Crystal	Symmetry	System	expt.	Functional	Remark	Result
trigonal MgSiN2	#156	-	MgSiN2 (Pna21): Poisson's ratio = 0.237 (ceramic), longitudinal speed of sound = 10.33 km/s (polycrystal), transverse speed of sound = 5.99 km/s (polycrystal), Debye temperature = 900 K (polycrystal, from elastic constants)	PBE	-	stiffness matrix element C33 313.5 GPa; stiffness matrix element C44 59.80 GPa; Hill-averaged Poisson ratio 0.268; polycrystalline P-wave velocity 9.282 km/s; transverse wave speed c_T in a polycrystalline solid 5.223 km/s; Θ_D (elastic) 775.9 K
orthorhombic intermetallic TaNbRu5Pt	#25	-3% equibiaxial strain in (001)	-	PBE	-	mean atomic volume 15 Å³/atom
tetragonal tin silicide (SnSi2)	#119	-	-	LDA	-	mean atomic volume 24 Å³/atom
tetragonal strontium ruthenium tin oxide (Sr2RuSnO6)	#123	-	-	r2SCAN	doubtful	DOS near E_F (about ±0.2 eV) 0.200 states/eV per atom; spin polarisation of the electronic states near the Fermi level -88.66 %; maximum spin magnetic moment on a single atom 1.481 μB
orthorhombic InBPAs	#25	-	-	PBE	-	mass density 4.953 g/cm^3; average nearest-neighbor distance 2.223 Å; a-axis length 3.627 Å; b 3.740 Å; lattice parameter c 5.721 Å; average of the 4 shortest interatomic distances from the B site 2.139 Å
tetragonal barium lead hafnium oxide (BaPbHf2O6)	#123	-1% equibiaxial strain in (001)	-	LDA	-	E_strained − E_unstrained 3.979 meV per atom; average in-plane normal stress (+ tensile, − compressive) -4.585 GPa
trigonal intermetallic LiCu2	#164	in the LiAg2 lattice	-	PBEsol	-	average nearest-neighbor distance 2.651 Å; average of the 12 shortest interatomic distances from the Cu site 2.795 Å
fcc Ir	Fm-3m	at 15 GPa	-	PBE	-	DOS near E_F (about ±0.2 eV) 0.908 states/eV per atom; avg. Fermi velocity v_F 7.971 10⁵ m/s
Fe3Ge	Pm-3m	-0.5% uniaxial strain along [110]	unstrained Fe3Ge (cubic L1_2 (ε1), Pm-3m): saturation moment per atom = 1.65 μB (0 K)	PBEsol	-	net spin moment 1.6 μ_B/atom
Na2PtO2	Immm	-	-	PBE	-	CBM effective mass 0.88 m0
MnFe2Ni9	P4/mmm	-	-	PBE	-	E_form -0.1 eV atom⁻¹
trigonal H2NiO2	#164	-	-	HSE06	-	net spin moment 0.4 μ_B/atom
1T-TiSe2	-	-	-	optB88-vdW	without LO-TO splitting	highest phonon wavenumber at q = 0 (without LO–TO splitting) 278 1/cm
monoclinic MnSb2Se4	#12	ferromagnetic	-	optB88-vdW	-	net spin moment 0.7 μ_B/atom
Sc2PCl	Fmmm	-	-	PBEsol	-	mean atomic volume 19 Å³/atom
tetragonal potassium bismuth titanium oxide (KBiTi2O6)	#123	-	-	PBEsol	doubtful	directional harmonic mean hole mass ⟨1/m_h*⟩⁻¹ 1.517 m0
hexagonal tungsten phosphide (WP)	#194	under 2.5 GPa pressure, NiAs-type starting geometry	-	r2SCAN	doubtful: it includes the strain energy of another functional's geometry	relative enthalpy ΔH (vs. WC-type) 73.06 meV per atom
orthorhombic intermetallic YZrFe2Co2	#44	-	-	PBE	-	mass density 7.597 g/cm^3; average nearest-neighbor distance 2.613 Å; a-axis length 4.931 Å; b 5.176 Å; lattice parameter c 7.017 Å; average of the 16 shortest interatomic distances from the Zr site 2.978 Å
MnV2C2	Pbam	-	-	PBE	-	E_form -0.2 eV atom⁻¹
CdS	P3121	-	-	PBEsol	-	total energy per atom referenced to the zinc-blende (B3) structure 87.95 meV per atom
hexagonal WMoS2Se2	#187	uniaxially strained by -1% along [1-100]	-	LDA	-	mean atomic volume 18 Å³/atom
trigonal indium aluminum nitride (InAl3N4)	#156	in the InGa3N4 lattice	-	PBEsol	-	average nearest-neighbor distance 1.951 Å; average of the 4 shortest interatomic distances from the Al site 1.962 Å
monoclinic Cu2Al2SSe3	#5	-	-	PET-OMAD-S (machine-learned potential)	-	isotropic shear modulus μ (Hill approximation) 27.91 GPa; Hill Young's modulus E_H 74.38 GPa
hexagonal manganese vanadium sulfide (MnVS4)	#187	-	-	LDA	-	net spin moment 0.1 μ_B/atom
hexagonal zirconium nitride (ZrN)	#194	atoms initially in the NiAs-type arrangement	ZrN (NaCl type, Fm-3m): band gap = 0 eV (a metal, no gap)	PBEsol	-	calculated energy gap 0.0 eV
LuMn6GaGe5	P6mm	-	-	PBE	-	a-axis length 5.156 Å; lattice parameter c 8.132 Å
HfWO5	I4mm	at 6 GPa	-	HSE06@PBE	-	calculated energy gap 3.4 eV
tetragonal SbO2	#136	-	SbO2 (Pna21): volume = 12.81 Å³/atom (diffraction)	PBEsol	-	mean atomic volume 14 Å³/atom
rhombohedral zinc indium aluminum oxide (Zn2In3AlO8)	#166	-	-	PBE	doubtful: it includes the strain energy of another functional's geometry	E_form -1.7 eV atom⁻¹
orthorhombic AlIn2GaAs2Bi2	#25	-	-	LDA	-	isotropic shear modulus μ (Hill approximation) 25.46 GPa; Hill Young's modulus E_H 65.68 GPa; Hill-averaged Poisson ratio 0.290; polycrystalline P-wave velocity 3.665 km/s; transverse wave speed c_T in a polycrystalline solid 1.993 km/s; Θ_D (elastic) 215.6 K
H2CdO2	Cm	+1% uniaxial strain along [100]	-	PBEsol	-	mean strain normal to the load axis -0.365 %
PbFeO3	Pm-3m	-	-	r2SCAN	-	net spin moment 0.8 μ_B/atom